Simulation summary

- LiNb3O8 (P21/c): r²SCAN+D4 heat of formation -2.91 eV per atom
- EuGeK₂Se₅ (No. 14): PBEsol heat of formation -1.04 eV per atom
- chalcopyrite copper gallium sulfide (No. 122): PBE0 heat of formation -0.75 eV per atom
- Sn₃Y₅ (No. 193): BLYP heat of formation -0.68 eV per atom; vs experiment: formation enthalpy -582.4 kJ/mol (calorimetry)